{"formula": "NaCl-type KI", "xc": "vdW-DF-cx", "volume [A^3/atom]": 43.9, "experimental value": "volume = 43.78 Å³/atom (diffraction)"}
{"formula": "cubic BaIrO3", "sg": "Pm-3m, no. 221", "xc": "vdW-DF-cx", "volume [A^3/atom]": 12.9, "experimental value": "volume = 13.79 Å³/atom (diffraction)"}